Calculated properties

With HSE03, we obtain for HfZrZnIn (#99) a density of states within about 0.2 eV of the Fermi level of 0.807 states/eV per atom, a mean Fermi velocity of 3.157 10⁵ m/s, a shear modulus (Hill average) of 40.17 GPa, a Young's modulus (Hill average) of 106.7 GPa, an elastic constant C11 of 133.0 GPa and an elastic constant C12 of 88.65 GPa. Calculations on Zr<sub>3</sub>Ti<sub>3</sub>Ge<sub>2</sub>As (#189) (under biaxial strain of +1% in the (0001) plane) with r²SCAN yield a strain normal to the (0001) plane of -1.067 %. With GGA-PBEsol, we obtain for HfCo<sub>2</sub>Al (#139) a magnetic moment of 0.24 μB per atom. As measured, HfCo2Al (Heusler) has a saturation moment per atom of 0.205 μB. Calculations on Zr<sub>4</sub>Ti<sub>2</sub>O<sub>3</sub> (#12) with SevenNet-0 (machine-learned potential) yield a transverse speed of sound in a polycrystal of 2.862 km/s and an elastic Debye temperature of 396.5 K. With Tersoff (force field), we obtain for hexagonal-diamond Ge (P63/mmc) (+1.5% shear strain between [0001] and [11-20]) (remark: without LO-TO splitting) a highest zone-center phonon of 333 cm⁻¹. When unstrained Ge (4-layer polytype, P63/mmc) is measured, the highest zone-centre phonon is 299 cm⁻¹ (powder, Raman). Calculations on HgRh2NiC (P4/mmm) with HSE (remark: without LO-TO splitting) yield a highest zone-center phonon of 318 cm⁻¹. With MACE-MPA-0 (machine-learned potential), we obtain for Ru<sub>3</sub>Cu<sub>2</sub>Al<sub>5</sub> (#123) a formation energy of -0.52 eV per atom. With HSE, we obtain for La<sub>2</sub>Ga<sub>2</sub>O<sub>2</sub>Se<sub>3</sub>S (#26) a volume of 19.9 Å³ per atom.